Simulation summary

Al5P2As2Sb (R3m) by PBE -> formation energy -0.4 eV atom⁻¹
CsHf2LuO6 (Pmm2) by MACE-MPA-0 (machine-learned potential) (remark: without LO-TO splitting) -> top zone-centre optical mode 700 cm⁻¹
HfN2OZr (Cm), (010)-plane biaxial strain: +1.5% by LDA -> conduction-band effective mass 1.76 mₑ
stannous chloride, two-dimensional (2D) nanosheet by SCAN -> calculated lowest direct bandgap 3.423 eV
CuRbTe (P4/nmm), (001)-plane biaxial strain: +1% by PET-OMAD-S (machine-learned potential) (remark: without LO-TO splitting) -> top zone-centre optical mode 132 cm⁻¹
NiO (Fm-3m), -1.6% biaxial strain in the (110) plane by PBE (remark: not the ground state) -> net spin moment 0.9 Bohr magnetons per atom
CuAl2O4 (Fd-3m) by MACE-MPA-0 (machine-learned potential) -> incompressibility 182 GPa
ZrO2 (P42/nmc), +0.5% uniaxial strain along [001] by LAK (remark: doubtful) -> hole effective mass (harmonic mean over directions) 1.553 mₑ
CdGe2O7Sn (C2), (001)-plane biaxial strain: -2.4% by r2SCAN -> unit cell dimension a 6.746 angstrom, b lattice parameter 8.461 angstrom, lattice parameter c 4.970 angstrom, mass density 5.827 g/cm3, avg. NN distance rNN 1.812 angstrom, shortest Sn–neighbor distance in the first coordination shell 2.035 angstrom
ε-InSe (P-6m2), -2.4% biaxial strain in the (0001) plane by HSE06@PBE -> calculated lowest direct bandgap 1.365 eV [experimental value: unstrained InSe (P-6m2): band gap = 1.31 eV (4 K, near-band-edge photoluminescence peak)]
BeSeTeZn (P3m1), (0001)-plane biaxial strain: -1.5% by PBE0@PBE -> calculated E_gap 2.8 eV
S8Sn3Zr, two-dimensional (2D) nanosheet by PBEsol -> hole effective mass (harmonic mean over directions) 0.351 mₑ
AlGa3O8Zn2 (R-3m) by MACE-MPA-0 (machine-learned potential) (remark: without LO-TO splitting) -> top zone-centre optical mode 662 cm⁻¹
AlAs4Ga4P (Cm) by SevenNet-l3i5+D3(BJ) (machine-learned potential) -> Voigt–Reuss–Hill shear modulus 30.51 GPa, Hill-averaged Young's modulus 79.81 GPa, Hill-averaged Poisson ratio 0.308, Vickers hardness (empirical model) 4.607 GPa, isotropic aggregate VP 4.811 km s⁻¹, aggregate shear-wave velocity VS 2.535 km s⁻¹
lithium gallium telluride, two-dimensional (2D) nanosheet by PBE+SOC (remark: doubtful) -> E_vac − EF 5.2 eV
Mo2N3Ti (P-6m2) by r2SCAN -> DOS within ~0.4 eV of EF 0.438 states/eV per atom, energy relative to the P-3m1 ordering 15.68 meV/atom
Br2Cs4FH (Cmmm) by PBE0@PBE -> calculated E_gap 4.9 eV
α-beryllium sulfate, uniaxial strain ε = -1% along [110] by PBE+D3(BJ) -> calculated E_gap 7.0 eV
Hg4SSeTe2 (Pm), ordering with Pm symmetry, 62% of pairs unlike by PET-OMAD-S+D3(BJ) (machine-learned potential) -> relative energy vs. the Pm ordering with 46% heteroatomic pairs 4.121 meV/atom
Cu2InO4Sc (P2/m), (001)-plane biaxial strain: -0.5% by mBJ (remark: doubtful) -> hole effective mass (harmonic mean over directions) 4.667 mₑ
Ge2HfO8Zr (I-4), (001)-plane biaxial strain: +2% by SevenNet-l3i5+D3(BJ) (machine-learned potential) -> V/N 11 Å³ per atom
HfTiN2 (P4/mmm), +0.5% biaxial strain in the (100) plane by PBEsol -> V/N 11 Å³ per atom
SSe3Zr2 (Cm), +1% equibiaxial strain in (100), other strain components zero by PBE+D3(BJ) -> avg. NN distance rNN 2.622 angstrom, shortest Zr–neighbor distance in the first coordination shell 2.558 angstrom, longest Zr bond length in the first coordination shell 2.705 angstrom
TaW3S8 (Pmm2) by GFN1-xTB (tight binding) -> lowest zone-centre optic mode frequency (negative when imaginary) 20.93 cm⁻¹
Mn3Ni2Si (Fd-3m), (001)-plane biaxial strain: +1% by MACE-MPA-0 (machine-learned potential) -> V/N 13 Å³ per atom
AlInSb2 (P-4m2), at 4 GPa by MACE-MPA-0+D3(BJ) (machine-learned potential) -> lowest zone-centre optic mode frequency (negative when imaginary) 40.21 cm⁻¹
gallium nitride (P63/mmc), NiAs-type input structure by PBE -> static εr 70 [experimental value: GaN (P63mc): static permittivity = 9 (300 K)]
In2NP (P-6m2) by PBE+D3(BJ) -> average vF 2.286 10⁵ m/s
AlInN5Sc3 (R3m), (0001)-plane biaxial strain: +1.2% by LDA -> ΔE vs. the undeformed cell 4.650 meV/atom, average in-plane stress (tensile positive) 6.027 GPa
CsAgF2 (R-3m) by PBEsol+U -> calculated E_gap 1.8 eV
CuPt-ordered AsGa2P by HSE06@PBE -> calculated lowest direct bandgap 1.474 eV [experimental value: GaP0.5As0.5 (alloy, F-43m): smallest direct gap = 2.04 eV (polycrystal, 1e+17 carriers per cm³, 300 K, electroreflectance)]
potassium yttrium tetrafluoride (R-3m), +4.5% [0001]/[1-100] shear strain by SevenNet-0 (machine-learned potential) -> lowest zone-centre optic mode frequency (negative when imaginary) 81.65 cm⁻¹